{"compound": "GaAlB2N4", "space_group": "P3m1", "system": "+1.5% biaxial strain in the (0001) plane, other dimensions held", "method": "GGA-PBEsol", "calculated minimum direct band gap [eV]": 3.044}
{"compound": "Zr2V", "space_group": "P-6m2", "method": "SevenNet-0 (machine-learned potential)", "B0 [GPa]": 99}
{"compound": "cubic LaAlO3", "space_group": "Pm-3m", "system": "+2% biaxial strain in the (111) plane", "method": "GGA-PBEsol", "wavenumber of the lowest-lying optical phonon at the Brillouin zone centre (negative if imaginary) [cm⁻¹]": 113.1}
{"compound": "paraelectric SbSI", "system": "+2.4% strain along the [010] axis, no transverse cell relaxation", "method": "r2SCAN+D3(BJ)", "ΔE vs. the undeformed cell [meV per atom]": 3.236, "uniaxial stress (tension positive) [GPa]": 1.443}
{"compound": "Al2PtCo", "space_group": "No. 156", "method": "GGA-PBEsol", "degree of spin polarisation around EF [%]": -30.71}
{"compound": "Zr2Hf2C3N", "space_group": "No. 160", "system": "under uniaxial strain of +0.75% in the [0001] direction", "method": "DFT-LDA", "calculated energy gap [eV]": 0.00}
{"compound": "Nb2PdTe6", "system": "two-dimensional structure, both in-plane lattice constants changed by +1.5%", "method": "r2SCAN meta-GGA", "avg. NN distance rNN [Å]": 2.730, "out-of-plane distance between the outermost atoms [Å]": 4.177, "shortest center-to-vertex distance in the Nb coordination polyhedron [Å]": 2.830, "longest Nb bond length in the first coordination shell [Å]": 2.971}
{"compound": "BiCuIn2", "space_group": "No. 225", "system": "under 8 GPa", "method": "GGA-PBEsol", "lattice constant a [Å]": 6.980, "crystallographic density Dx [g cm⁻³]": 9.810, "avg. NN distance rNN [Å]": 3.022, "mean In-site bond distance (CN = 8) [Å]": 3.022}
{"compound": "TiTaNbC3", "space_group": "I4mm", "system": "+0.5% uniaxial strain along [110]", "method": "MACE-MPA-0 (machine-learned potential)", "average volume per atom [Å3/atom]": 11.0}
{"compound": "Ni2PtFe", "space_group": "No. 187", "system": "under uniaxial strain of -1.2% in the [1-100] direction", "method": "AM05", "DOS near EF (about ±0.2 eV) [states/eV per atom]": 1.065, "Fermi velocity averaged over the Fermi surface [10⁵ m/s]": 2.968, "degree of spin polarisation around EF [%]": -63.03, "highest spin moment of any atom [Bohr magnetons]": 2.654}
{"compound": "ordered MoS1.5Se0.5", "system": "two-dimensional structure, both in-plane lattice constants changed by +0.5%", "method": "GLLB-SC", "conduction-band effective mass [m_0]": 0.47}
{"compound": "Cu2Ba3As4", "space_group": "No. 12", "method": "PET-OMat-S (machine-learned potential)", "remark": "without LO-TO splitting", "ω_max(Γ) [cm⁻¹]": 229}
{"compound": "Zr2PbBaO6", "space_group": "No. 6", "method": "DFT-LDA", "calculated energy gap [eV]": 3.27}
{"compound": "ZnHg2Te3", "space_group": "No. 5", "system": "ε_biax = +2% in the (100) plane, all other strains zero", "method": "PET-OMat-S (machine-learned potential)", "remark": "without LO-TO splitting", "ω_max(Γ) [cm⁻¹]": 178}
{"compound": "CdCl2-type NiCl2", "space_group": "No. 166", "method": "PBE+D3(BJ)", "lattice constant a [Å]": 3.449, "c lattice constant [Å]": 17.08, "crystallographic density Dx [g cm⁻³]": 3.670, "avg. NN distance rNN [Å]": 2.383, "shortest center-to-vertex distance in the Ni coordination polyhedron [Å]": 2.383, "longest Ni bond length in the first coordination shell [Å]": 2.383, "measured": "a = 3.483, c = 17.4 Å (diffraction), density 3.55 g/cm³ (hexagonal, 298 K)"}
{"compound": "ordered Cs0.5Rb0.5", "space_group": "No. 123", "system": "+1% (100) biaxial strain", "method": "PW91", "average volume per atom [Å3/atom]": 103.9}
{"compound": "Cu3Au-type InLa3", "method": "MACE-MPA-0 (machine-learned potential)", "ΔHf [eV per atom]": -0.31}
{"compound": "ordered Zr0.5Ti0.5O2", "space_group": "No. 119", "method": "GW (G₀W₀@PBEsol)", "calculated energy gap [eV]": 3.82, "measured": "Zr0.5Ti0.5O2 (alloy, Pbcn): band gap 3.65 eV (diffuse reflectance at room temperature)"}
{"compound": "ordered Mg0.25Cd0.25Zn0.5S", "space_group": "No. 156", "system": "+1.5% strain along the [11-20] axis, no transverse cell relaxation", "method": "GGA-PBE", "calculated minimum direct band gap [eV]": 1.540}
{"compound": "CsCl-type HgLa", "space_group": "No. 221", "method": "r2SCAN meta-GGA", "DOS near EF (about ±0.2 eV) [states/eV per atom]": 1.325, "Fermi velocity averaged over the Fermi surface [10⁵ m/s]": 3.224}
{"compound": "Ag3Mn2Na2O6", "space_group": "No. 162", "method": "PBE+U", "lattice constant a [Å]": 5.633, "c lattice constant [Å]": 6.232}
{"compound": "GaB4P5", "space_group": "No. 8", "method": "GGA-PBEsol", "remark": "doubtful", "reciprocal of the direction-averaged inverse hole effective mass [m_0]": 0.306}
{"compound": "perovskite SnCdO3", "method": "GGA-PBE", "remark": "doubtful: it includes the strain energy of another functional's geometry", "ΔHf [eV per atom]": -1.28}
{"compound": "ZrTiSi4", "space_group": "Amm2", "method": "PET-OMAD-S (machine-learned potential)", "average volume per atom [Å3/atom]": 15.1}
{"compound": "CrCuSr2F9", "space_group": "No. 4", "method": "PBE+U", "lattice constant a [Å]": 5.786, "b [Å]": 7.477, "c lattice constant [Å]": 8.595, "lattice angle β of the conventional cell [deg]": 93.70}
{"compound": "ordered MoS0.25Se0.25Te1.5", "space_group": "No. 6", "system": "under uniaxial strain of -1.5% in the [010] direction", "method": "HSE06@PBE", "calculated minimum direct band gap [eV]": 1.243}
{"compound": "SnZrBa2O6", "space_group": "No. 123", "method": "GGA-PBEsol", "calculated minimum direct band gap [eV]": 3.789, "measured": "BaZr0.5Sn0.5O3 (alloy, Pm-3m): band gap 4.2 eV (UV-vis diffuse reflectance at room temperature)"}
{"compound": "HfTiS4", "space_group": "P21/m", "method": "r2SCAN meta-GGA", "remark": "doubtful", "reciprocal of the direction-averaged inverse hole effective mass [m_0]": 0.653}
{"compound": "RhCo", "space_group": "P-6m2", "system": "+1.5% biaxial strain in the (11-20) plane", "method": "PBE+SOC", "D(EF) [states/eV per atom]": 1.135, "highest spin moment of any atom [Bohr magnetons]": 1.936}
{"compound": "ordered Ta0.5Nb0.5STe", "space_group": "No. 187", "system": "+3% (0001) biaxial strain", "method": "PBE+D3(BJ)", "out-of-plane strain ε⊥ for the (0001) orientation [%]": -1.748}
{"compound": "PbBaO3", "space_group": "No. 221", "system": "lattice fixed to that of BaMoO3", "method": "r2SCAN meta-GGA", "avg. NN distance rNN [Å]": 2.188, "mean Pb-site bond distance (CN = 6) [Å]": 2.021}
{"compound": "Li8TiO6", "space_group": "R-3", "method": "TASK", "reciprocal of the direction-averaged inverse hole effective mass [m_0]": 1.376}